Computed values

Task: estimate the EAM (force field) result for cubic Ti6PdAg (Pm-3).
Answer: atomic volume 18 Å^3/atom

Task: estimate the r²SCAN result for K2HgTe2 (I4/mmm).
Answer: conduction-band effective mass 0.36 mₑ

Q: What does SevenNet-l3i5 (machine-learned potential) give for rhombohedral BaPd2Ga (R-3m)?
A: The G_H is 16.22 GPa, the VRH Young's modulus is 44.52 GPa, the elastic modulus C11 is 89.50 GPa, the elastic modulus C12 is 49.02 GPa, the elastic modulus C13 is 41.19 GPa and the elastic modulus C33 is 82.02 GPa.

Q: What does HSE06+D3 give for TeAsCl (P63mc)?
A: The calculated direct band gap is 1.875 eV.

Q: What does GGA-PBEsol give for monoclinic Zr2NbCN (C2)?
A: The resistivity ρ at 300 K is 38 μΩ·cm.

Task: estimate the r2SCAN+rVV10 result for monoclinic CaFeOS (P2_1) (+1.2% equibiaxial strain in (100)).
Answer: net spin moment 0.0 μB per atom

Task: estimate the GGA-PBEsol result for tetragonal Ir2MnAl (P4/mmm) (remark: without LO-TO splitting).
Answer: highest-frequency Γ mode without LO–TO splitting 374 cm^-1

In the lab, MoIr (Pmma) shows a volume of 14.64 Å³/atom (diffraction).
Task: estimate the r²SCAN result for tetragonal MoIr (P4/mmm).
Answer: atomic volume 15 Å^3/atom

Task: estimate the rVV10 result for monoclinic BiSbSTe2 (Cm) (-2% uniaxial strain parallel to [010]).
Answer: strain energy 2.243 meV per atom and applied uniaxial stress (σ > 0 for tension) -1.130 GPa

Q: What does HSE06+D3(BJ) give for monoclinic AuAsS2 (Cm) (lattice fixed to that of AuPS2)?
A: The calculated direct band gap is 1.049 eV.

Q: What does r2SCAN+D3(BJ) give for NaCl-type aluminium phosphide?
A: The atomic volume is 16 Å^3/atom.

Q: What does MACE-MPA-0 (machine-learned potential) give for rhombohedral BaRh2Si (R-3m)?
A: The softest optical mode frequency at q = 0 (negative if unstable) is 32.10 cm^-1.

Task: estimate the TM result for monoclinic HfTaWMo (Pm).
Answer: DOS within ~0.2 eV of E_F 0.976 states/eV per atom and average v_F 4.220 10⁵ m/s

Q: What does LDA give for orthorhombic Rb3AuI2 (Immm)?
A: The compression modulus is 15 GPa.

Task: estimate the GLLB-SC result for W4SeTe7 (Cm).
Answer: calculated band gap 1.2 eV

Q: What does optB88-vdW+U give for orthorhombic Eu4AgAs (Cmmm)?
A: The net spin moment is 4.9 μB per atom.

Q: What does GGA-PBEsol give for monoclinic BiSb3O8 (C2) (+2% equibiaxial strain in (001)) (remark: without LO-TO splitting)?
A: The highest-frequency Γ mode without LO–TO splitting is 727 cm^-1.

Q: What does LAK give for trigonal InAlN2 (P3m1) (+1% uniaxial strain parallel to [0001])?
A: The hole effective mass m_h* harmonically averaged over directions is 0.547 mₑ, the strain energy is 1.173 meV per atom and the applied uniaxial stress (σ > 0 for tension) is 3.101 GPa.

Q: What does GGA-PBEsol give for BaAgPO4 (I-4)?
A: The formation enthalpy is -2.1 eV/atom.

Q: What does B3PW91 give for orthorhombic Sr4SSe3 (Cmmm) (lattice fixed to that of Ba4SSe3)?
A: The calculated direct band gap is 3.571 eV.

Task: estimate the PET-OMAD-S (machine-learned potential) result for monoclinic Cs2Al2N2S (C2/m).
Answer: formation enthalpy -0.9 eV/atom

Task: estimate the r2SCAN+D3(BJ)-ATM result for monoclinic hafnium disulphide (C2/m) (remark: doubtful: it includes the strain energy of another functional's geometry).
Answer: formation enthalpy -1.8 eV/atom

Q: What does GFN1-xTB (tight binding) give for tetragonal SnSi11 (P-4m2) (remark: doubtful: the gap is so narrow that the bands may be inverted)?
A: The conduction-band effective mass is 0.36 mₑ.

Q: What does PET-OMAD-S (machine-learned potential) give for Sc3Sb2Se (Immm) (-3.6% uniaxial strain along [100], other dimensions held) (remark: without LO-TO splitting)?
A: The highest-frequency Γ mode without LO–TO splitting is 270 cm^-1.

Q: What does PET-MAD-S 1.6 (machine-learned potential) give for tetragonal BaLa2Au (P4mm)?
A: The G_H is 13.26 GPa, the VRH Young's modulus is 34.40 GPa, the elastic modulus C11 is 54.68 GPa, the elastic modulus C12 is 15.44 GPa, the elastic modulus C13 is 20.19 GPa and the elastic modulus C33 is 36.26 GPa.

Q: What does GGA-PBEsol give for Ca4GeS5 (I4)?
A: The softest optical mode frequency at q = 0 (negative if unstable) is 80.30 cm^-1, the average electronic part of the relative permittivity is 6.600, the mean phonon thermal conductivity κ_ph at a temperature of 300 K is 3.796 W m-1 K-1, the 300 K lattice thermal conductivity (LTC) transverse to the c axis is 3.797 W m-1 K-1, the average lattice thermal conductivity of the isotopically pure crystal at 300 K is 3.829 W m-1 K-1 and the polarization-averaged long-wavelength refractive index is 2.569.

Task: estimate the r²SCAN result for hexagonal CaAuBi (P6_3mc) (remark: without LO-TO splitting).
Answer: highest-frequency Γ mode without LO–TO splitting 199 cm^-1

Q: What does HSE give for Zn3HgW2O8 (P1)?
A: The atomic volume is 14 Å^3/atom.

Task: estimate the HSE result for HfNbC (Pmn21).
Answer: calculated band gap 0.0 eV

Q: What does HSEsol give for trigonal WTi2SiC4 (P3m1)?
A: The calculated band gap is 0.0 eV.

Task: estimate the r²SCAN result for tetragonal TiNi4 (I4/m) (remark: without LO-TO splitting).
Answer: highest-frequency Γ mode without LO–TO splitting 258 cm^-1

As measured, SiS2 (Ibam) has a cohesive energy of 4.21 eV per atom (heats of formation).
Task: estimate the AFQMC result for tetragonal silicon disulfide (P4_2/mnm).
Answer: E_coh 3.997 eV/atom